DFT results

crystal	symmetry	system	theory	remark	calculated energy band gap [eV]	experiment
ClCu	P63mc	fixed CuBr cell	PBE0	-	2.08	unstrained ClCu (F-43m): band gap = 3.31 eV
Al4O7Sr	C2/c	-3.6% axial strain along [100] at fixed cross-section	HSE06@PBE	-	5.75	Al4O7Sr (C2/c): optical gap = 5.11 eV (powder, doped with 15% Dy3+, combustion synthesis, UV absorption)
TiW	Cmmm	-3% [010] uniaxial strain	r2SCAN	-	0.00	-
Ga2TeSe	P-6m2	+1.2% biaxial strain in the (0001) plane	PBE+D3(BJ)	-	0.00	GaTe0.5Se0.5 (alloy, monoclinic, C2/m): band gap = 1.8 eV (nanostructure, photoluminescence)
MoO7Sr3Ti	I4mm	-0.8% [100] uniaxial strain	PBEsol	-	0.00	-
C5Ge3Si7Sn	Pm	biaxial ε∥ = -1.5%, (010) plane	PBEsol	-	0.00	-
Ba2CoO7Si2	P-421m	-	PBEsol	doubtful	0.53	-
Br4Pa	I41/amd	-	r2SCANh+D4	-	1.94	-
Hf2ZrTiO8	I-42m	-1.6% uniaxial strain along [100]	PBE	-	3.31	-
ordered Sn0.2Si0.8C	Cm	+1% [010] uniaxial strain	PBE0+D3(BJ)-ATM	-	2.68	-
Ge3O8Pb5	Cm	at a pressure of 1 GPa	LDA	-	1.04	-
O6Si2Ti	C222	-	HSE06	-	5.86	-